Calculated properties

crystal & symmetry & case & functional & remark & result & observed \\
\hline
orthorhombic BaCl$_2$ & Pnma, No. 62 & - & r²SCAN & - & volume 29.5 Å³/atom & volume = 29.24 Å³/atom (diffraction) \\
TaPbSe$_2$ (tantalum lead selenide) & P$\bar{6}$m2, No. 187 & - & AM05 & doubtful: it includes the strain energy of another functional's geometry & formation energy -0.65 eV/atom & - \\
gamma-GaSe & - & neutral Se self-interstitial, Se-rich case, periodic cell with 28 atoms & SevenNet-0+D3(BJ) (machine-learned potential) & - & formation energy 0.64 eV & - \\
2H-SiC & - & (10$\bar{1}$0) surface plane, 5.3 Å slab, dangling bonds saturated with H & PBE+D3 & doubtful: it includes the strain energy of another functional's geometry & surface energy relative to the bulk and H2 molecules 0.058 J/m² & - \\
P & - & Sb on a lattice site in a sheet, biaxial strain ε$_∥$ = +0.8%, Sb doping level 12.5% & PBE+D3 & - & calculated widest gap near the Fermi level 0.853 eV; calculated gap between filled and empty levels 0.853 eV & - \\
NiCu2Al & F-43m & - & GGA-PBEsol & - & volume 11.6 Å³/atom & - \\
MgZnO$_2$ (magnesium zinc oxide) & R$\bar{3}$m, No. 166 & (10$\bar{1}$0) surface plane, d$_{slab}$ = 4.4 Å & HSE06@PBE & - & calculated smallest direct gap 2.525 eV & MgZnO2 (alloy, P63mc): band gap = 4.5 eV (film) \\
Sc$_3$InN$_4$ (scandium indium nitride) & I4/mmm, No. 139 & - & vdW-DF-cx & - & calculated widest gap near the Fermi level 0.592 eV; calculated gap between filled and empty levels 0.592 eV & - \\